Computed values

HSE06 hybrid DFT predicts that ordered Ge₀.₅Si₃.₅C (Imm2, no. 44) has an E_f of 0.2 eV/atom.

WC predicts that GaBP2 (P3m1) has an E_f of -0.2 eV/atom.

DFT (PBEsol) gives Al2 C2 Ta1 Zr3 (P3̄m1, no. 164) an E_f of -0.7 eV/atom.

vdW-DF-cx gives Ca1 P4 Ti1 Y2 (P2/m, no. 10) (remark: doubtful: it includes the strain energy of another functional's geometry) an E_f of -1.4 eV/atom.

DFT (PBEsol) predicts that Sn3Be2Se4Te (R3m) has an E_f of -0.3 eV/atom.

DFT-LDA predicts that C₁₈H₁₂N₂Se₂ (P1̄, no. 2) (remark: doubtful: it includes the strain energy of another functional's geometry) has an E_f of 0.0 eV/atom.

MS-PBEl gives Cu2VAlO4 (P-3m1) (remark: doubtful: it includes the strain energy of another functional's geometry) an E_f of -1.8 eV/atom.

DFT (PBEsol) predicts that Cs2 Cu2 Sn1 Te4 (C222, no. 21) has an E_f of -0.5 eV/atom.

MS1 predicts that Ni2 Pd1 Ta1 (P4/mmm, no. 123) (remark: doubtful: it includes the strain energy of another functional's geometry) has an E_f of -0.2 eV/atom.

r2SCAN meta-GGA gives Ag3 Cl6 Rb1 (Cmmm, no. 65) an E_f of -0.9 eV/atom.

RPA@r2SCAN gives Al1 Mo2 W1 (P4/mmm, no. 123) an E_f of 0.0 eV/atom.

When ScP (Fm-3m) is measured, the formation enthalpy is -343 kJ/mol (298 K, Knudsen effusion at 1767-2209 K). AM05 gives rock-salt ScP (Fm-3m) an E_f of -1.5 eV/atom.